Computed values

hybrid DFT (HSE06) gives O substituting for N (site 7 of 7) in Sc3In2Al2N7 (R3m) (14.3% O) a theoretical HOMO-LUMO gap of 0.000 eV.
SevenNet-l3i5 (machine-learned potential) predicts that a Zn atom occupying a Ge lattice site (Zn_Ge) in cubic Mn₃GeC (Pm-3m, cubic) (site fraction 1/7) has a substitution energy of -0.01 eV.
r2SCAN+SOC predicts that the (1 0 1) surface of tetragonal ordered Ba₂.₅Ca₀.₅Mg₂ (P4/mmm, tetragonal) (8.4 Å thick film) (remark: doubtful) has a DOS near EF (about ±0.2 eV) of 1.215 states/eV per atom.
hybrid DFT (HSE06) predicts that neutral antisite Sb on the Ga sublattice (Sb_Ga) (site 6 of 6) in triclinic Ga₃AlN₂Sb₂ (P1, triclinic) (32-atom simulation cell) has a DOS near EF (about ±0.4 eV) of 0.169 states/eV per atom.
hybrid DFT (HSE06) gives the (1 0 1) surface of tetragonal PdAuIn₄ (P4/mmm, tetragonal) (11.1 Å thick film) an electron work function of 4.03 eV.
optB88-vdW gives orthorhombic CaMg₂Rh (Cmcm, orthorhombic) a DOS near EF (about ±0.4 eV) of 0.471 states/eV per atom.
PET-OMAD-S (machine-learned potential) gives Pb substituting for Sb in Mg8LaSb6 (R-3) (1 in 12) a substitution energy of 1.00 eV.
r2SCAN+SOC gives a neutral Ge vacancy (Vac_Ge) in orthorhombic Ti₃VSi₂Ge₂ (Pmmm, orthorhombic) (32-atom simulation cell) a DOS near EF (about ±0.4 eV) of 0.668 states/eV per atom.
DFT (r2SCAN) predicts that hexagonal HfZr₂TaN₄ (P-6m2, hexagonal) has a DOS near EF (about ±0.4 eV) of 0.310 states/eV per atom.
hybrid DFT (HSE06) predicts that a neutral O vacancy (V_O) (site 2 of 7) in rhombohedral MgCdZn₅O₇ (R3m, rhombohedral) (42-atom simulation cell) has an average nearest-neighbor outward relaxation at the defect site of -0.142 angstrom and a displacement d_max of the most displaced host atom of 0.241 angstrom.
PET-OMat-S (machine-learned potential) predicts that a neutral Pd vacancy (V_Pd) in tetragonal Ti₂PdSi₂ (P4/mbm, tetragonal) (30-atom cell, chemical potentials of the pure elements) has a formation energy of 2.77 eV.
MS-PBEl gives a Mg atom occupying a Na lattice site (Mg_Na) (site 1 of 2) in rhombohedral Na₂AgPbCl₆ (R3, rhombohedral) (site fraction 1/8) (remark: doubtful: it includes the strain energy of another functional's geometry) a substitution energy of -1.72 eV.
DFT (LDA) predicts that a nanosheet of monoclinic Ge₈S₃Se₃Te₂ (Cm, monoclinic) (2L) (remark: doubtful) has an E_vac − E_VBM of 4.70 eV.
DFT (PBEsol) gives the (11-20) surface of rhombohedral Fe₂PtNi (R-3m, rhombohedral) (5.2 Å thick film) a magnetic moment of 1.69 Bohr magnetons per atom.
DFT (r2SCAN) predicts that trigonal Tl₅In₃Te₄ (P3m1, trigonal) has a mean atomic volume of 34.6 Å³/atom.
DFT (r2SCAN) predicts that a neutral N vacancy (V_N) in orthorhombic Zr₆NO₂ (Pnnm, orthorhombic) (36-atom cell, chemical potentials of the pure elements) has a formation energy of 3.92 eV.
PET-OMAD-S (machine-learned potential) gives a neutral Pt vacancy (V_Pt) (4-fold site) in tetragonal Y₂Pt₃CuGe₄ (P-4m2, tetragonal) (30-atom cell, chemical potentials of the pure elements) a formation energy of 1.87 eV.
DFT (r2SCAN) predicts that rhombohedral CoPt (R3m, rhombohedral) has a magnetic moment of 1.13 Bohr magnetons per atom. As measured, CoPt (P4/mmm) has a saturation moment per atom of 1.2 μB (magnetization).
DFT (PBEsol) gives trigonal RbMgCrBr₆ (P312, trigonal) an elastic stiffness coefficient c44 of 5.90 GPa, a max. atomic spin moment ms of 2.862 Bohr magnetons, a Poisson's ratio (Voigt–Reuss–Hill average) of 0.303, a longitudinal sound speed in the polycrystalline material of 2.660 km/s, an isotropic aggregate VS of 1.414 km/s and an elastic Debye temperature θD of 147.1 K.
DFT (PBEsol) gives orthorhombic Mg₂Zn₃S₄Se (Imm2, orthorhombic) (remark: without LO-TO splitting) a highest phonon wavenumber at q = 0 (without LO–TO splitting) of 403 cm-1.
optB88-vdW predicts that the (001) surface of Mg2GeSi2O8 (C2/m) (7.6 Å film) has an E_vac − E_VBM of 6.96 eV.
OFR2 gives a Ta atom occupying a W lattice site (Ta_W) in tetragonal TiNbWAl₅ (P4/mmm, tetragonal) (site fraction 1/4) (remark: doubtful: it includes the strain energy of another functional's geometry) a substitution energy of -0.96 eV.
hybrid DFT (HSE06) gives the (010) surface of HfNb2MoC4 (C2/m) (7.9 Å film) a theoretical band gap Eg of 0.00 eV.
GW (G₀W₀@r2SCAN) predicts that a Cr atom occupying a Nb lattice site (Cr_Nb) in monoclinic niobia (Nb₂O₅) (C2/m, monoclinic) (site fraction 1/8) has a theoretical largest energy gap near the Fermi level of 3.134 eV and a theoretical HOMO-LUMO gap of 3.134 eV. Experiment gives undoped Nb2O5 (orthorhombic, Pbam) a band gap of 3.5 eV.